formula & space group & case & theory & V/N [Å3/atom] & lab value \\
\hline
sodium aluminum gallium oxide (Na4AlGa3O8) & P1 & - & PBEsol & 13.0 & - \\
Hf2ZrO & Cc & -0.5% biaxial strain in the (001) plane & r²SCAN+D3(BJ) & 17.1 & - \\
magnesium cadmium beryllium telluride (MgCdBe2Te4) & P3m1 & - & SevenNet-l3i5+D3(BJ) (machine-learned potential) & 27.9 & - \\
strontium palladium zinc germanide (Sr2Pd3ZnGe4) & P-4m2 & -0.5% axial strain in the [001] direction & PET-OMat-S (machine-learned potential) & 20.4 & - \\
SbNS2Cl6 & Immm & - & rev-vdW-DF2 & 25.3 & volume 26.22 Å³/atom (diffraction) \\
YZnPTe & R-3m & - & r²SCAN+D3(BJ) & 25.0 & - \\
chromium germanide (Cr5Ge3) & I4/mcm & - & PBEsol & 12.3 & - \\
barium scandium oxide (Ba3ScO) & Pm-3m & - & HSE06 & 35.6 & - \\
Cs4Se2TeS3 & Cc & ordered P1 structure with 38% unlike-atom pairs & r2SCAN & 38.3 & - \\
intermetallic FePd4Ni4 & I4/mmm & - & EAM (force field) & 12.9 & - \\
C6H10O6 & C2 & at 6 GPa & r²SCAN+D4 & 7.2 & - \\
intermetallic Y2Ni2In & Immm & - & r2SCAN & 20.0 & - \\